First-principles data

r2SCAN run on Rb₂InAlS₄ (P2/m) finished: electron effective mass m* = 0.36 m0
HSE06 run on AlNbO₄ (I-4m2), -2% biaxial strain in the (001) plane finished: theoretical energy band gap = 3.01 eV
PBEsol run on Rb₂P₃N₃ (Fmmm) finished: Γ-point frequency of the computational cell's topmost phonon branch = 1371 cm⁻¹
SCAN+rVV10 run on Mg₂PtCu (Fm-3m) finished: electronic density of states near the Fermi level (within about 0.2 eV) = 0.293 states/eV per atom, mean Fermi speed = 10.55 10⁵ m/s
r2SCAN run on CaMg₂Bi₂ (P-3m1) finished: lowest zone-center optical phonon frequency (negative if imaginary) = 58.58 cm⁻¹, average κL at 300 K = 4.868 W/(m·K), lattice thermal conductivity perpendicular to the c axis at 300 K = 4.871 W/(m·K), c-axis phonon thermal conductivity κph at T = 300 K = 4.861 W/(m·K), mean κ_lat of the monoisotopic crystal at T = 300 K = 4.897 W/(m·K); vs experiment: thermal conductivity = 2.9 W/(m K) (polycrystal, 302 K, less the electrons' part)
PET-MAD-S 1.6 (machine-learned potential) run on PtCuAl2 (Cmme) finished: lowest zone-center optical phonon frequency (negative if imaginary) = 51.54 cm⁻¹
HSE06 run on InGaZnO₄ (R3m), -2% biaxial strain in the (0001) plane finished: theoretical minimum vertical band gap = 2.979 eV; vs experiment: unstrained InGaZnO4 (R-3m): band gap = 3.27 eV (powder, optical gap)
LDA+SOC run on ZrRuRh₂B (P4/mmm) finished: electronic density of states near the Fermi level (within about 0.2 eV) = 0.601 states/eV per atom
HSEsol run on SrCaPt₂Ga (Imm2) finished: theoretical energy band gap = 0.00 eV
r²SCAN+rVV10 run on HgZn₃Se₂Te₂ (R3m) finished: E_f = -0.50 eV per atom
PBEsol run on Cd₃Be₃Se₄Te₂ (P3m1) finished: lowest zone-center optical phonon frequency (negative if imaginary) = 25.48 cm⁻¹
GFN1-xTB (tight binding) run on GeBi2SeTe3 (R3m), +3.6% biaxial strain in the (11-20) plane, other dimensions held (remark: without LO-TO splitting) finished: highest phonon wavenumber at q = 0 (without LO–TO splitting) = 223 cm⁻¹
RPA@r²SCAN run on CoNiCuSn₂ (P3m1) finished: E_f = -0.09 eV per atom
HSE12 run on NiAg₂Sn₂ (P-6m2) finished: lowest zone-center optical phonon frequency (negative if imaginary) = 74.31 cm⁻¹
HSE06 run on SnSe₂O₆ (P2₁/c), +1.2% biaxial strain in the (100) plane finished: atomic volume = 15.6 A^3/atom
HSE06 run on Nb3Co2Cu (P-3m1), -1% uniaxial strain along [11-20] finished: electronic density of states near the Fermi level (within about 0.2 eV) = 0.580 states/eV per atom, E_strain = 1.086 meV/atom, axial stress under uniaxial loading (tensile positive) = -2.399 GPa
PET-MAD-S 1.6 (machine-learned potential) run on ThSiSe (I4/mmm) finished: atomic volume = 23.8 A^3/atom
HSE06 run on RbKAuBi (Ama2) finished: electron effective mass m* = 0.22 m0
PBEsol+DMFT run on Mg₂ZnCu₂O₅ (Imm2) finished: largest screened d-shell local moment in the paramagnetic phase = 0.949 μB, maximum equal-time d-shell moment = 0.979 μB
vdW-DF3-opt1 run on Sr₂TeS (P4/mmm) finished: mixing energy relative to SrS and SrTe in the Fm-3m structure = 99.75 meV/atom
DD-RSH-CAM run on AuVO₃ (R-3) finished: theoretical energy band gap = 1.93 eV
LDA run on NaBiHf2O6 (Imm2) finished: mean high-frequency relative permittivity = 5.301, direction-averaged n(0) = 2.302
r2SCAN run on RbKPdH₂ (I4mm) finished: unit-cell parameter a = 4.211 Å, lattice parameter c = 12.55 Å, density ρ = 3.477 g/cm3, mean NN distance = 2.168 Å
PBEsol run on BaHgAsH (P4/nmm) finished: atomic volume = 21.6 A^3/atom